1. CaLaN4 in C2, neutral nitrogen monovacancy (V_N) (site 1 of 2), 24 atoms per supercell, pure elements as reference: PBEsol E_f 0.41 eV
2. ordered In0.875Al0.125P in Fmm2, neutral indium monovacancy (V_In) (site 2 of 3), 32 atoms per supercell, pure elements as reference: r²SCAN (remark: doubtful) E_f 4.80 eV
3. Hf3Co2Zn3 in P-62m: MACE-MPA-0 (machine-learned potential) volume per atom 16.3 A^3/atom
4. Ti4Ru in R-3m, (11-20) face, 8.8 Å thin film: r2SCAN+SOC (remark: doubtful: it includes the strain energy of another functional's geometry) surface formation energy 2.20 J m-2
5. Y6In3O2 in I4/mmm, (101) face, 13.7 Å thin film: MS1 electronic density of states near the Fermi level (within about 0.2 eV) 0.609 states/eV per atom
6. MnFe5PtNi in Amm2: PBEsol electronic density of states near the Fermi level (within about 0.4 eV) 1.019 states/eV per atom, spin polarisation of the electronic states near the Fermi level -27.18 %, largest atomic spin magnetic moment 3.107 Bohr magnetons
7. SrAu2Ag2 in I4/mmm, (100) face, 8.3 Å thin film: r²SCAN work function φ 3.45 eV
8. Hf2InN in R3m, (11-20) face, 6.4 Å thin film: PBEsol work function φ 3.44 eV
9. beta-BiNbO4, substitutional gadolinium impurity at the bismuth site (Gd_Bi) (6-fold site), sublattice concentration 1/4: r²SCAN computed largest Eg near the Fermi energy 2.860 eV, computed occupied-unoccupied gap 2.860 eV [expt.: undoped BiNbO4 (P-1): band gap 3.36 eV (powder, diffuse reflectance)]
10. Ir3RhAl4 in I4/mmm: PBEsol volume per atom 13.3 A^3/atom
11. Sc3As2S in Immm, (010) surface, 8.0 Å film: r²SCAN electronic density of states near the Fermi level (within about 0.2 eV) 0.298 states/eV per atom
12. Sc4IrBi2 in I4/mcm: r2SCAN+rVV10+SOC electronic density of states near the Fermi level (within about 0.4 eV) 0.620 states/eV per atom
13. TiSn3S8 in P-3m1, N substituting for S (site 3 of 4), 1 in 24: LDA (remark: doubtful: it includes the strain energy of another functional's geometry) substitution energy E_sub 2.41 eV
14. CrTi3C2N2 in P4mm, neutral Cr vacancy, 32-atom cell, from the pure elements: PBEsol E_f 2.34 eV
15. Ga2Al2N3As in P1, substitutional silicon impurity at the arsenic site (Si_As) (next to 1 Al and 3 Ga), sublattice concentration 1/4: HSE06 electronic density of states near the Fermi level (within about 0.4 eV) 0.036 states/eV per atom
16. β-cristobalite SiO2 in I-42d, substitutional iron impurity at the silicon site (Fe_Si), sublattice concentration 1/8: PBEsol+SOC total magnetization of the cell 3.997 Bohr magnetons, largest atomic spin magnetic moment 3.047 Bohr magnetons, largest magnitude of the atomic orbital moment μL 0.024 Bohr magnetons